Calculated properties

formula & space group & case & functional & remark & result & expt. \\
\hline
Mo5Ag2 & I4/mmm & neutral Mo-on-Ag antisite, 35-atom cell, Ag-rich & HSE06 & doubtful: it includes the strain energy of another functional's geometry & formation energy -1.48 eV & - \\
Sc3ZrN4 & Cmmm & C substituting for N (next to 4 Sc and 2 Zr), 1 in 16 & HSE06 & - & substitution energy 2.28 eV & - \\
ordered Ba$_{0.5}$Sr$_{0.5}$CuO$_4$ & P1, No. 1 & - & r2SCAN & - & volume 13.7 Å³ per atom & - \\
Sc4RhPd2Ga & R-3m & Al substituting for Ga, 1 in 4 & r2SCAN & - & lattice constant a 4.657 Å; lattice constant c 22.83 Å; mean distance from the doped site to its 14 nearest neighbours 3.038 Å; change in volume per atom 0.297 % & - \\
MnIr2Al3 & P4/mmm & (110) surface, 8.3 Å film & r2SCAN+rVV10 & - & density of states within about 0.2 eV of the Fermi level 0.456 states/eV per atom; spin polarisation near the Fermi level -16.03 %; largest spin moment on one atom 4.115 μB & - \\
Al$_5$N$_2$PSb$_2$ & Imm2, No. 44 & - & PBEsol & - & density of states within about 0.4 eV of the Fermi level 0.221 states/eV per atom & - \\
L12 FePd$_3$ & Pm$\bar{3}$m, No. 221 & - & HISS & doubtful: the cells may be in different spin or electronic states, so their differences needn't come from the stated change & density of states within about 0.4 eV of the Fermi level 0.331 states/eV per atom; spin polarisation near the Fermi level -42.47 %; largest spin moment on one atom 3.919 μB & ordered moment 2.72 μB (Cu3Au type, for Fe, ordered state) \\
(11$\bar{2}$0)-oriented KIrF$_6$ surface & R$\bar{3}$m, No. 166 & thickness t = 3.8 Å & HISS & - & ionization potential 9.29 eV & - \\
Zr$_3$Fe$_2$Rh & - & (110) surface slab, ≈9-Å-thick layer, film plane {110} in the underlying cubic frame, outermost Fe exchanged for Co & HSE12 & doubtful & work function 3.89 eV & - \\
(100)-oriented CaAg$_2$Ga surface & Pnma, No. 62 & thickness t = 11.6 Å & r2SCAN+rVV10 & - & work function 2.88 eV & - \\
α-SnSe & Pnma, No. 62 & nanosheet, 1-layer & r2SCAN+rVV10 & - & electron affinity 3.26 eV & SnSe (orthorhombic (GeS-type, Pnma)): electron affinity 4.03 eV ((100) face, photoemission plus optical absorption) \\
ordered HgSe$_{0.2}$Te$_{0.8}$ & Cm, No. 8 & Cd atom occupying a Hg lattice site (site 5 of 5), on 1 of 15 sublattice sites & M08-HX & - & calculated widest gap near the Fermi level 2.224 eV; calculated gap between filled and empty levels 2.224 eV & - \\
YUO$_4$ & I4$_1$/amd, No. 141 & - & TM & - & largest spin moment on one atom 1.079 μB & - \\
(11$\bar{2}$0)-oriented In$_2$Ga$_2$N$_3$As surface & P3m1, No. 156 & thickness t = 3.5 Å & HSE06 & doubtful: it includes the strain energy of another functional's geometry & surface energy 0.56 J/m² & - \\
ScPd$_{14}$Ag & P4/mmm, No. 123 & - & r2SCAN & - & density of states within about 0.4 eV of the Fermi level 1.139 states/eV per atom & - \\
La$_3$Ag$_5$Zn$_6$ & C2/m, No. 12 & neutral antisite Ag on the La sublattice (17-fold site), calculated in a cell of 28 atoms & r2SCAN+D4 & - & density of states within about 0.4 eV of the Fermi level 0.491 states/eV per atom & - \\
(100)-oriented RbKCaH$_4$ surface & I4mm, No. 107 & thickness t = 11.0 Å & TPSS & - & ionization potential 4.12 eV & - \\
(100)-oriented Sr$_2$Pd$_2$Ag surface & P4/mbm, No. 127 & thickness t = 7.4 Å & HSE06 & - & calculated band gap 0.00 eV & - \\
(110)-oriented CsClF surface & I4/mmm, No. 139 & thickness t = 12.0 Å & HISS & - & electron affinity 1.98 eV & - \\
ordered ReS0.5Te1.5 & P-1 & atomically thin sheet, 2-layer slab & r2SCAN+D3(BJ)-ATM & - & hole mass (harmonic mean over directions) 2.075 m_e & - \\
(100)-oriented MgVGe surface & P4/nmm, No. 129 & thickness t = 3.8 Å & AM05 & doubtful: it includes the strain energy of another functional's geometry & surface energy 1.65 J/m² & - \\
(10$\bar{1}$1)-oriented Nb$_2$V$_3$Mo$_2$ surface & R$\bar{3}$m, No. 166 & thickness t = 7.5 Å & PBEsol & - & work function 3.83 eV & - \\
ordered Ge$_{0.4375}$Si$_{0.5625}$ & Cm, No. 8 & neutral Si vacancy defect (site 1 of 9), 48-atom supercell, Si-rich conditions & LDA & doubtful: it includes the strain energy of another functional's geometry & formation energy 3.15 eV & - \\
(100)-oriented Fe$_2$NiAs surface & I$\bar{4}$, No. 82 & thickness t = 9.1 Å & optB88-vdW & - & calculated band gap 0.00 eV & - \\
Ir$_2$NiCu$_2$Al$_3$ & Cmm2, No. 35 & Co atom occupying a Ni lattice site, on 1 of 4 sublattice sites & PBEsol & - & substitution energy 0.42 eV & - \\
Ag$_6$NiF$_8$ & R$\bar{3}$, No. 148 & neutral He in an interstitial position, calculated in a cell of 30 atoms & PBEsol & - & density of states within about 0.4 eV of the Fermi level 0.342 states/eV per atom; spin polarisation near the Fermi level -53.42 %; net spin moment of the cell 4.127 μB; largest spin moment on one atom 1.660 μB & - \\
(100)-oriented TaNbSn surface & I4mm, No. 107 & thickness t = 5.3 Å & LDA & - & work function 4.21 eV & - \\
ordered K$_{1.5}$Na$_{0.5}$PO$_3$F & P$\bar{3}$m1, No. 164 & neutral F interstitial, calculated in a cell of 42 atoms & PBEsol & - & largest spin moment on one atom 0.084 μB & - \\
Sn2TeSe6 & - & neutral Sn-on-Se antisite (next to 1 Sn and 2 Te) in a sheet, 27-atom cell, from the pure elements & PET-OMat-S (machine-learned potential) & - & formation energy 0.74 eV & - \\
SrRuOsO6 & P312 & - & SevenNet-l3i5 (machine-learned potential) & - & volume 14.2 Å³ per atom & - \\
CdHg3ZnTe5 & R3m & (11-20) surface, 9.1 Å film & r2SCAN & - & ionization potential 5.27 eV & - \\
ordered Ga$_{1.5}$Al$_{0.5}$NP & P3m1, No. 156 & - & r2SCAN & - & lattice constant a 3.526 Å; lattice constant c 11.54 Å & - \\